We ran r2SCAN meta-GGA on emplectite (CuBiS₂) (-2.4% uniaxial strain along [001]) and found that its lowest ω_opt(Γ) (< 0 if imaginary) is 26.56 1/cm, its mean phonon thermal conductivity κ_ph at a temperature of 300 K is 2.748 W/(m K) and its mean phonon thermal conductivity κ_ph at room temperature, excluding phonon-isotope scattering is 2.751 W/(m K). In experiments on unstrained CuBiS2 (Pnma), the thermal conductivity is 0.5 W/(m K) (300 K).
When hexagonal GaAl₂N₃ (space group P6₃mc) is calculated with r2SCAN meta-GGA, the lattice parameter along the a axis is 3.131 angstrom, the lattice parameter c is 15.17 angstrom, the ρ is 4.273 g/cm3 and the ⟨d_NN⟩ is 1.901 angstrom.
We ran DFT (PBEsol) on tetragonal CaRuGa₂ (space group P4/mmm) and found that its room-temperature resistivity is 33 μΩ-cm.
We ran vdW-DF-cx on cubic Sc₂AuCu (space group Fm3̄m) and found that its lowest ω_opt(Γ) (< 0 if imaginary) is 65.40 1/cm.
When orthorhombic NiAl₂ (space group Cmmm) is calculated with HSE06 hybrid DFT, the enthalpy of formation is -0.4 eV atom⁻¹.
When orthorhombic CuPSe (space group Pnma) is calculated with r2SCAN meta-GGA (remark: without LO-TO splitting), the highest Γ-point phonon frequency is 420 1/cm.
We ran vdW-DF-C09 on monoclinic HfSe₂Br₂ (space group C2/m) and found that its mean atomic volume is 26 Å^3/atom.
We ran DFT (PBEsol) on Hf2RuAl3 (space group R-3m) and found that its compression modulus is 153 GPa.
We ran DFT-LDA on cubic rubidium tantalate (remark: doubtful) and found that its lowest ω_opt(Γ) (< 0 if imaginary) is 65.66 1/cm.
We ran TASK on rhombohedral CsScS₂ (space group R3̄m) and found that its conduction-band effective mass is 0.68 m0.
We ran Stillinger-Weber (force field) on rhombohedral ordered Cd₀.₂₅Hg₀.₂₅Zn₀.₅S (space group R3m) and found that its lowest ω_opt(Γ) (< 0 if imaginary) is 48.65 1/cm.
When orthorhombic magnesium sesquicarbide (Mg₂C₃) (space group Pnnm) (-3.6% biaxial strain in the (001) plane, other dimensions held) is calculated with DFT-LDA, the static dielectric constant is 10.